First-principles data

TPSS predicts that MnPd2Sb (Pm-3m) (remark: doubtful: it includes the strain energy of another functional's geometry) has an energy relative to the Fm-3m order of 60.72 meV/atom. DFT (PBEsol) gives ordered W0.75Mo0.25O3 (I4mm) (biaxial ε_∥ = -3%, (001) plane) a lattice constant a of 7.299 Å, a lattice constant c of 8.171 Å, a density of 6.405 g/cm³, a mean distance to the nearest neighbour of 1.799 Å, a shortest distance from O to its first shell of neighbours of 1.715 Å and a longest distance from O to its first shell of neighbours of 1.870 Å. DFT (LDA) predicts that tetragonal PbTiO3 (P4mm) (+2.4% uniaxial strain along [110], other dimensions held) has an energy relative to the unstrained cell of 6.683 meV/atom and a uniaxial stress, positive in tension of 7.264 GPa. rSCAN gives BaSe (Fm-3m) (on the lattice of BaTe) a shear modulus (Hill average) of 14.61 GPa, a Young's modulus (Hill average) of 33.12 GPa, an elastic constant C11 of 30.48 GPa, an elastic constant C12 of 7.37 GPa and an elastic constant C44 of 17.09 GPa. DFT (PBE) predicts that Mo3Al5 (P4/mmm) has a volume of 15 Å³/atom. SevenNet-l3i5+D3(BJ) (machine-learned potential) predicts that ZrSn3Se8 (P-3m1) has a volume of 26 Å³/atom. DFT (PBEsol) gives ordered AlAs0.5Sb0.5 (P-4m2) (-3% axial strain along [100] at fixed cross-section) a mean distance to the nearest neighbour of 2.503 Å, a shortest distance from Al to its first shell of neighbours of 2.464 Å and a longest distance from Al to its first shell of neighbours of 2.611 Å. PBE+D3 predicts that Pb3C2Ge (Cm) has a volume of 23 Å³/atom. DFT (PBE) predicts that Pb5S3Te2 (R-3m) (-0.8% biaxial strain in the (0001) plane) has a hole mass (harmonic mean over directions) of 0.129 m_e, an energy relative to the unstrained cell of 0.911 meV/atom and a mean in-plane stress, positive in tension of -0.601 GPa. DFT (LDA) gives YBiAl2O6 (R32) a volume of 10 Å³/atom. SevenNet-l3i5 (machine-learned potential) gives PtPdSi (Pm) (biaxial ε_∥ = +1.5%, (001) plane) a volume of 15 Å³/atom. PET-OMAD-S (machine-learned potential) predicts that Sn2CGe (P-4m2) has a volume of 22 Å³/atom. DFT (LDA) gives rhombohedral WS2 (remark: without LO-TO splitting) a top optical phonon of 437 cm-1. Experimentally, WS2 (P63/mmc) has a highest zone-centre phonon of 438 cm⁻¹ (at 300 K, by infrared reflectance, on a pressed pellet). DFT (LDA) predicts that TiMoSSe3 (P3m1) has a density of states within about 0.4 eV of the Fermi level of 0.295 states/eV per atom. PBE+D3 gives Sb2Se2Te (R-3m) (biaxial ε_∥ = +1%, (0001) plane) an energy relative to the unstrained cell of 1.429 meV/atom and a mean in-plane stress, positive in tension of 0.783 GPa. PBE+D3 gives 4H-SiC (relaxed from P63mc) a shear modulus (Hill average) of 189.2 GPa, a Young's modulus (Hill average) of 440.2 GPa, an elastic constant C11 of 497.5 GPa, an elastic constant C12 of 107.6 GPa and an elastic constant C13 of 52.69 GPa. Measurements on it find a Young's modulus of 435 GPa (mixed 4H and 6H, ceramic, 1.5 wt% C added, about 0.6 wt% O in powder), a C11 of 502 GPa (hexagonal (4H, 6H), single crystal, one value given for both 4H and 6H), a C12 of 95 GPa (hexagonal (4H, 6H), single crystal, one value given for both 4H and 6H) and a C13 of 52 GPa (4H, 300 K). Measurements on SiC (phase not stated) find a shear modulus of 170 GPa (polycrystal, 298 K). DFT (PBEsol) gives ordered Sc0.8In0.2N (C2/m) a lowest optical phonon at the zone centre (negative if imaginary) of 128.2 cm⁻¹, a mean electronic relative permittivity of 10.02 and a long-wavelength refractive index (mean over directions) of 3.165. GFN1-xTB (tight binding) gives ordered MoSe0.75S1.25 (Cm) (-3.6% biaxial strain in (100), no Poisson relaxation) (remark: doubtful: it relaxed to a cell whose proportions differ from the given one's by over 8%) a mean electron mass of 0.83 m_e. DFT (r2SCAN) predicts that CsKH6SnO6 (R3) (biaxial ε_∥ = +3%, (0001) plane) has a mean electron mass of 0.43 m_e. DFT (PBEsol) predicts that half-Heusler TaFeSb (+1% biaxial strain in (001), no Poisson relaxation) (remark: doubtful) has a mean electron mass of 0.34 m_e. WC predicts that HfTaMoC3 (C2/m) (remark: doubtful: it includes the strain energy of another functional's geometry) has an energy relative to the Imm2 order of -5.175 meV/atom. DFT (PBEsol) predicts that GdYTe2 (P-6m2) (+1.2% biaxial strain in the (11-20) plane) has a net moment of 2.1 μB/atom. MACE-MPA-0 (machine-learned potential) predicts that InAsO4 (Cmmm) has a bulk modulus of 169 GPa. PET-OMAD-S (machine-learned potential) predicts that hexagonal-diamond Ge (P63/mmc) has a volume of 23 Å³/atom. Experimentally, Ge (Fd-3m) has a volume of 22.63 Å³/atom (298 K, diffraction). mBJ predicts that SnGeO4 (Pmn21) (-2% uniaxial strain along [100]) has a mean electron mass of 0.28 m_e. PBE0 predicts that anatase TiO2 (I41/amd) has a calculated smallest direct gap of 4.715 eV. When it is measured, the smallest direct gap is 3.5 eV (anatase). PBE+U gives MnPtO3 (R-3) a volume of 12 Å³/atom. CHGNet 0.3.0+D3(BJ) (machine-learned potential) predicts that rhombohedral BiAlO3 (biaxial ε_∥ = -1%, (0001) plane) has a volume of 11 Å³/atom. MACE-MPA-0 (machine-learned potential) gives Ba3RhNbO7 (I4mm) (biaxial ε_∥ = +2.4%, (100) plane) an energy relative to the unstrained cell of 10.38 meV/atom and a mean in-plane stress, positive in tension of 4.171 GPa. SevenNet-0 (machine-learned potential) predicts that InP3O9 (Cc) (-0.8% biaxial strain in the (001) plane) has an energy relative to the unstrained cell of 0.598 meV/atom and a mean in-plane stress, positive in tension of -0.864 GPa. DFT (PBE) gives Si4N4SO (Cm) a volume of 13 Å³/atom. LDA (VWN) gives Sn5Si6 (C2/c) (at a pressure of 8 GPa) a calculated band gap of 0.0 eV.